* Co3Ni2Si10 in C2/m, +2% uniaxial strain along [010], other dimensions held: PBE N(E) within ~0.4 eV of E_F 0.234 states/eV per atom, strain energy per atom 4.361 meV atom⁻¹, uniaxial normal stress (compression negative) 5.362 GPa
* Ge2 Ni1 Si2 Ti1 in F222: PBE formation energy from the elements -0.1 eV/atom
* Cr1 N2 Ti1 in P2/m, sheared by +3% between the [001] and [010] axes: PBEsol calculated band-gap energy 0.0 eV
* As8 Os1 Ru3 in C2/m: HSEsol (remark: doubtful: the step to a band edge, which was taken from another method's bands, may not hold here) calculated band-gap energy 1.2 eV
* N1 V2 in P42/mnm: MACE-MPA-0 (machine-learned potential) formation energy from the elements -1.0 eV/atom; vs experiment: N1 V2 (P-31m): formation enthalpy -264.5 kJ/mol (298 K)
* C1 Fe1 O2 Pb1 in P4/mmm: PBE formation energy from the elements 0.0 eV/atom
* InGa2AlAs4 in Pm: PBE cell volume per atom 25 Å³/atom
* Al1 Ga1 Ge2 Mn2 in P4mm, ε_biax = -2.4% in the (110) plane: LDA magnetization M 0.5 μB per atom
* Ga1 O6 Sr2 Ta1 in I4/m: PBEsol lattice parameter along the a axis 5.541 angstrom, unit-cell edge length c 7.932 angstrom, ρ_calc 7.116 g/cc, mean nearest-neighbour distance 2.103 angstrom; vs experiment: a = 5.577 Å (X-ray powder diffraction)
* Co1 Cu1 Ni2 in P2/m: LAK (remark: doubtful: it includes the strain energy of another functional's geometry) formation energy from the elements 0.1 eV/atom
* Bi1 Li1 O3 in R-3c: PBEsol effective mass of electrons 0.54 m_0
* Ba1 F7 Mn2 in C2/c: PBE+U magnetization M 0.9 μB per atom
* MgZnAl4Te8 in F-43m: PBEsol lowest zone-center optical phonon frequency (negative if imaginary) 53.09 1/cm, signed birefringence (n_ε − n_ω) 0.000
* Cd1 Te4 Zn3 in P3m1, ε_biax = +1.2% in the (0001) plane: CHGNet 0.3.0 (machine-learned potential) strain energy per atom 1.176 meV atom⁻¹, average in-plane stress (tensile positive) 0.480 GPa
* TaMnRuAl in F-43m: PBE cell volume per atom 14 Å³/atom
* wurtzite BN, ε_biax = +0.75% in the (0001) plane: PBE lowest zone-center optical phonon frequency (negative if imaginary) 473.9 1/cm
* InGaSb2 in Pm: MACE-MPA-0 (machine-learned potential) cell volume per atom 33 Å³/atom
* α-quartz GeO2 in P3221: PET-OMat-S+D3(BJ) (machine-learned potential) cell volume per atom 14 Å³/atom; vs experiment: volume 13.54 Å³/atom (298 K, diffraction)
* zinc-blende CdS in F-43m: BLYP shear modulus (VRH average) 17.69 GPa, isotropic Young's modulus in the Voigt–Reuss–Hill (VRH) scheme 47.13 GPa, stiffness matrix element C11 60.56 GPa, stiffness matrix element C12 39.96 GPa, stiffness matrix element C44 25.40 GPa; vs experiment: CdS (P63mc): Young's modulus 45 GPa; CdS (hexagonal, P63mc): shear modulus 15 GPa (polycrystal, 293 K)
* S1 Ta1 in P-6m2: MACE-MPA-0 (machine-learned potential) cell volume per atom 15 Å³/atom
* Ba2STe in R-3m, -1.5% biaxial strain in the (0001) plane: r²SCAN out-of-plane strain normal to (0001) 1.387 %
* Cd1 S1 Se1 Zn1 in P3m1, ε_biax = -0.75% in the (0001) plane: PET-OMat-S (machine-learned potential) lowest zone-center optical phonon frequency (negative if imaginary) 47.56 1/cm
* SnSiC2 in P-4m2, +3% biaxial strain in the (110) plane: rSCAN cell volume per atom 13 Å³/atom
* GeSi2 in Cm, at 4 GPa: Tersoff (force field) cell volume per atom 20 Å³/atom